Simulation summary

GaAl5Te9 in Cm, gap: HSE06, wavelength: 589, thickness: 500
functional: an independent-particle absorption spectrum (r2SCAN, shifted to HSE06's gap)
computed offset of the absorption edge above Eg: 0.28 eV
RI at 589 nm: 2.97
birefringence (λ = 589 nm): 0.130

rhombohedral Ir4In3Sb3Te6 in R3, gap: HSE06, wavelength: 589, thickness: 500
functional: an independent-particle absorption spectrum (r2SCAN, shifted to HSE06's gap)
computed offset of the absorption edge above Eg: 0.05 eV
RI at 589 nm: 4.70
birefringence (λ = 589 nm): 0.126

rock-salt MgSe in Fm-3m
functional: an independent-particle absorption spectrum (r2SCAN, shifted to HSE06's gap)
computed offset of the absorption edge above Eg: 0.90 eV
birefringence (λ = 589 nm): 0.000
RI at 589 nm: 2.55
lab value: refractive index 2.48 (halite type, at 589 nm)

triclinic GeTe2Se2S6O18F6 in P-1, gap: HSE06, wavelength: 589, thickness: 500
functional: an independent-particle absorption spectrum (r2SCAN, shifted to HSE06's gap)
computed offset of the absorption edge above Eg: 0.01 eV
RI at 589 nm: 3.22
birefringence (λ = 589 nm): 3.338

trigonal GaIn2SiS3 in P-3m1
functional: an independent-particle absorption spectrum (r2SCAN, shifted to HSE06's gap)
computed offset of the absorption edge above Eg: 0.08 eV
birefringence (λ = 589 nm): 0.126
RI at 589 nm: 2.89

monoclinic Al2AuHgMg3LiO8 in P2/m
functional: an independent-particle absorption spectrum (r2SCAN, shifted to HSE06's gap)
computed offset of the absorption edge above Eg: 0.04 eV
birefringence (λ = 589 nm): 0.443
RI at 589 nm: 2.48

zinc-blende Ge0.5Si0.5
functional: an independent-particle absorption spectrum (r2SCAN, shifted to G0W0's gap)
computed offset of the absorption edge above Eg: 1.39 eV
birefringence (λ = 589 nm): 0.000
RI at 589 nm: 3.96

hexagonal GeTe in P6_3mc, gap: HSE06, wavelength: 589, thickness: 500
functional: an independent-particle absorption spectrum (r2SCAN, shifted to HSE06's gap)
computed offset of the absorption edge above Eg: 0.81 eV
RI at 589 nm: 3.36
birefringence (λ = 589 nm): 0.648
lab value: GeTe (R3m): refractive index 6

trigonal Cu4Ge2HI4Cl in P-3m1
functional: an independent-particle absorption spectrum (r2SCAN, shifted to HSE06's gap)
computed offset of the absorption edge above Eg: 0.00 eV
birefringence (λ = 589 nm): 0.086
RI at 589 nm: 2.55

monoclinic MgP3Te in P2_1
functional: an independent-particle absorption spectrum (r2SCAN+rVV10, shifted to HSE06's gap)
computed offset of the absorption edge above Eg: 0.00 eV
birefringence (λ = 589 nm): 0.176
RI at 589 nm: 2.96

orthorhombic NbO2Br in Pnma
functional: an independent-particle absorption spectrum (r2SCAN+rVV10, shifted to HSE06's gap)
computed offset of the absorption edge above Eg: 0.26 eV
birefringence (λ = 589 nm): 0.077
RI at 589 nm: 2.43

Cd2TaNbO6 in P3
functional: an independent-particle absorption spectrum (r2SCAN, shifted to HSE06's gap)
computed offset of the absorption edge above Eg: 0.27 eV
birefringence (λ = 589 nm): 0.158
RI at 589 nm: 2.21

K2Te2 in Pbam
functional: an independent-particle absorption spectrum (r2SCAN+rVV10, shifted to HSE06's gap)
computed offset of the absorption edge above Eg: 0.68 eV
birefringence (λ = 589 nm): 2.547
RI at 589 nm: 3.67

trigonal NbCrMnO6 in P312, gap: HSE06, wavelength: 193, thickness: 500
functional: an independent-particle absorption spectrum (r2SCAN, shifted to HSE06's gap)
computed offset of the absorption edge above Eg: 0.11 eV
RI at 193 nm: 2.28
birefringence (λ = 193 nm): 0.113

tetragonal Lu2Pb2O5 in P-4m2
functional: an independent-particle absorption spectrum (r2SCAN, shifted to HSE06's gap)
computed offset of the absorption edge above Eg: 0.50 eV
birefringence (λ = 589 nm): 0.005
RI at 589 nm: 2.28

monoclinic BaC2O5 in Pc, gap: HSE06, wavelength: 266, thickness: 500
functional: an independent-particle absorption spectrum (r2SCAN, shifted to HSE06's gap)
computed offset of the absorption edge above Eg: 0.16 eV
RI at 266 nm: 1.67
birefringence (λ = 266 nm): 0.285

tetragonal InKTe2 in I4/mcm
functional: an independent-particle absorption spectrum (r2SCAN, shifted to HSE06's gap)
computed offset of the absorption edge above Eg: 0.78 eV
birefringence (λ = 589 nm): 0.370
RI at 589 nm: 2.97

trigonal ordered In0.5Ga0.125Al0.375TeI0.5Br0.5 in P3m1
functional: an independent-particle absorption spectrum (r2SCAN+rVV10, shifted to HSE06's gap)
computed offset of the absorption edge above Eg: 0.63 eV
birefringence (λ = 589 nm): 0.137
RI at 589 nm: 2.63

tetragonal Cu3TaMg2As4 in P-42m, gap: HSE06, wavelength: 589, thickness: 500
functional: an independent-particle absorption spectrum (r2SCAN, shifted to HSE06's gap)
computed offset of the absorption edge above Eg: 0.74 eV
RI at 589 nm: 3.91
birefringence (λ = 589 nm): 0.393

orthorhombic TiLaO2N in I2_12_12_1, gap: HSE06, wavelength: 589, thickness: 500
functional: an independent-particle absorption spectrum (r2SCAN, shifted to HSE06's gap)
computed offset of the absorption edge above Eg: 0.03 eV
RI at 589 nm: 2.94
birefringence (λ = 589 nm): 0.722

monoclinic Bi8SiF6 in C2/c, gap: HSE06, wavelength: 193, thickness: 500
functional: an independent-particle absorption spectrum (r2SCAN, shifted to HSE06's gap)
computed offset of the absorption edge above Eg: 0.24 eV
RI at 193 nm: 0.73
birefringence (λ = 193 nm): 0.178

Cs3NaCuSiAs3 in P-6
functional: an independent-particle absorption spectrum (r2SCAN, shifted to HSE06's gap)
computed offset of the absorption edge above Eg: 0.12 eV
birefringence (λ = 589 nm): 1.310
RI at 589 nm: 3.44

hexagonal WSe2 in P6_3/mmc
functional: an independent-particle absorption spectrum (r2SCAN, shifted to HSE06's gap)
computed offset of the absorption edge above Eg: 0.92 eV
birefringence (λ = 589 nm): 1.129
RI at 589 nm: 4.30
lab value: size of the birefringence 1.34 (layered, uniaxial, at 1550 nm, optically negative, spectroscopic ellipsometry), refractive index 4.5

orthorhombic AuCaO2 in Cmce
functional: an independent-particle absorption spectrum (r2SCAN, shifted to HSE06's gap)
computed offset of the absorption edge above Eg: 0.29 eV
birefringence (λ = 589 nm): 0.985
RI at 589 nm: 2.81